[AM05] ordered Ge₀.₂₅Si₀.₇₅ [C2/m], P(Ge) defect, P doping level: 12.5%: calculated largest gap near EF = 0.449 eV, calculated energy of the lowest unoccupied state relative to the highest occupied state = 0.000 eV
[HSE06] ZnO [I4/mmm], Fe substituting for Zn, under -0.8% of biaxial strain in the (001) plane, 25% Fe: calculated largest gap near EF = 0.634 eV, calculated energy of the lowest unoccupied state relative to the highest occupied state = 0.634 eV, total spin moment per cell = 4.001 μ_B, largest single-site spin moment (m_max) = 3.683 μ_B; vs observed: undoped ZnO (phase not stated): band gap 3.2 eV (near room temperature)
[HSE06] MnBi₂Se₄ [P-1], V(Se)⁰ defect (site 3 of 4), simulation box of 28 atoms (remark: not the ground state): calculated largest gap near EF = 0.875 eV, calculated energy of the lowest unoccupied state relative to the highest occupied state = 0.875 eV, total spin moment per cell = 20 μ_B, largest single-site spin moment (m_max) = 4.444 μ_B
[rSCAN] AlGaB₄N₆ [Pm]: calculated largest gap near EF = 3.424 eV, calculated energy of the lowest unoccupied state relative to the highest occupied state = 3.424 eV
[HSE06@PBE] In2AlGaO6 [R3], neutral Ga-on-In antisite (site 1 of 2), 40-atom cell: calculated largest gap near EF = 3.294 eV, calculated energy of the lowest unoccupied state relative to the highest occupied state = 3.294 eV
[PBE] Ag3IBr2 [P-3m1]: calculated largest gap near EF = 0.644 eV, calculated energy of the lowest unoccupied state relative to the highest occupied state = 0.644 eV
[PBE] rock-salt NaBr [Fm-3m], neutral Br vacancy, 32-atom cell: calculated largest gap near EF = 3.533 eV, calculated energy of the lowest unoccupied state relative to the highest occupied state = 0.000 eV; vs observed: undoped NaBr (Fm-3m): band gap 7.1 eV
[r2SCAN+rVV10] WMoSe₂Te₂ [P-6m2]: calculated largest gap near EF = 0.453 eV, calculated energy of the lowest unoccupied state relative to the highest occupied state = 0.453 eV
[PBEsol] YSc₃InN₅ [Cm]: calculated largest gap near EF = 0.663 eV, calculated energy of the lowest unoccupied state relative to the highest occupied state = 0.663 eV
[r2SCAN+rVV10] ThOSe (thorium oxide selenide) [P4/nmm]: calculated largest gap near EF = 1.165 eV, calculated energy of the lowest unoccupied state relative to the highest occupied state = 1.165 eV; vs observed: band gap 1.65 eV (single crystal, single-crystal optical absorption)
[HSEsol] Na₂AgSb [Cmcm], Ge(Sb) defect, Ge doping level: 25%: calculated largest gap near EF = 0.605 eV, calculated energy of the lowest unoccupied state relative to the highest occupied state = 0.000 eV
[PBEsol] CsRb3H4 [Pm-3m], neutral Rb vacancy, 32-atom cell (remark: doubtful: the moment doesn't fit the electron count, so bands are partly filled on this k-mesh): calculated largest gap near EF = 2.340 eV, calculated energy of the lowest unoccupied state relative to the highest occupied state = 0.000 eV